First-principles data

rVV10 run on TaF4 (I4/mmm), under biaxial strain of -1% in the (001) plane (remark: without LO-TO splitting) finished: top optical phonon = 578 cm-1
GGA-PBEsol run on Na2ZrF6 (P-31m) (remark: doubtful) finished: hole mass (harmonic mean over directions) = 8.528 m_e
HSE06+D3(BJ) run on Li2CS3 (P21/m) finished: energy of formation = -0.6 eV/atom
LDA run on InGaS2 (R3m) finished: hole mass (harmonic mean over directions) = 0.287 m_e
HSE run on InAlPAs (Pmm2) finished: longest distance from As to its first shell of neighbours = 2.607 Å
HSE run on Ti2AgAl3 (Cmmm) finished: density of states within about 0.2 eV of the Fermi level = 0.268 states/eV per atom, shear modulus (Hill average) = 71.23 GPa, Young's modulus (Hill average) = 177.6 GPa, Poisson's ratio (Hill average) = 0.246, longitudinal speed of sound in a polycrystal = 6.568 km/s, transverse speed of sound in a polycrystal = 3.811 km/s
r2SCAN+D3(BJ) run on Sn2S3Se (P-1), -0.8% biaxial strain in the (100) plane finished: energy relative to the unstrained cell = 1.478 meV/atom, mean in-plane stress, positive in tension = -1.247 GPa
HSE run on CoSF (P3m1), using the IrSF cell parameters finished: theoretical band gap = 2.3 eV
HSE run on L12-ordered Au3Cu, -4.5% strain applied along the [111] axis finished: volume = 16 Å³/atom; vs experimental value: unstrained Au3Cu (Pm-3m): volume 17.07 Å³/atom (diffraction)
r2SCAN+D3(BJ) run on ZrS3 (P2_1/m), -1.5% strain applied along the [010] axis finished: energy relative to the unstrained cell = 2.223 meV/atom, uniaxial stress, positive in tension = -2.306 GPa
HSEsol run on Co2GaGe (Fm-3m), under biaxial strain of +3% in the (001) plane finished: volume = 12 Å³/atom
GGA-PBEsol run on AgNaSn2Br6 (R3), using the AgNaSn2Cl6 cell parameters (remark: without LO-TO splitting) finished: top optical phonon = 219 cm-1
r2SCAN+D3(BJ) run on Sn3SSe5 (R3), applied [1-100]–[11-20] shear of +3.6% (remark: without LO-TO splitting) finished: top optical phonon = 294 cm-1
HSE run on Sr2PdPt (R3m), using the Sr2PdCu cell parameters finished: density of states within about 0.2 eV of the Fermi level = 0.555 states/eV per atom, mean Fermi velocity = 2.829 10⁵ m/s
PBEsol+D3(BJ) run on K2GeAs2 (Ibam) finished: volume = 29 Å³/atom; vs experimental value: volume 30.58 Å³/atom (diffraction)
PBEsol+DMFT run on LaCoNiP2 (I-4m2), under biaxial strain of +2% in the (001) plane finished: largest lasting moment of a d shell in the paramagnet = 0.459 μB, largest instantaneous moment of a d shell = 1.443 μB, mass enhancement of the quasiparticles = 1.471
PET-OMat-S (machine-learned potential) run on LaRu2GeSi (I4mm) finished: lowest optical phonon at the zone centre (negative if imaginary) = 108.9 cm⁻¹
r²SCAN run on Ga2InAsSb2 (Imm2), +3% uniaxial strain along [001] finished: energy relative to the unstrained cell = 4.860 meV/atom, uniaxial stress, positive in tension = 1.864 GPa
HSE run on ScAl3N4 (Pm) finished: theoretical smallest direct gap = 5.055 eV
r²SCAN run on palmierite-type Sr3V2O8, under biaxial strain of -3% in the (10-10) plane finished: energy relative to the unstrained cell = 15.86 meV/atom, mean in-plane stress, positive in tension = -6.221 GPa
r2SCANh run on Mg3Zn3S4Te2 (P3m1) finished: theoretical band gap = 1.2 eV
HSE12s run on MgYScPt2 (F222) finished: theoretical band gap = 0.0 eV
r2SCAN+SOC run on SrCaS2 (R-3m) finished: volume = 25 Å³/atom
PET-OMAD-S (machine-learned potential) run on BaMgTe2 (R-3m) finished: lowest optical phonon at the zone centre (negative if imaginary) = 82.94 cm⁻¹, mean lattice thermal conductivity at 300 K = 1.636 W/(m K), lattice thermal conductivity across the c axis at 300 K = 1.331 W/(m K), lattice thermal conductivity along the c axis at 300 K = 2.245 W/(m K), mean lattice thermal conductivity at 300 K with a single isotope of each element = 1.650 W/(m K)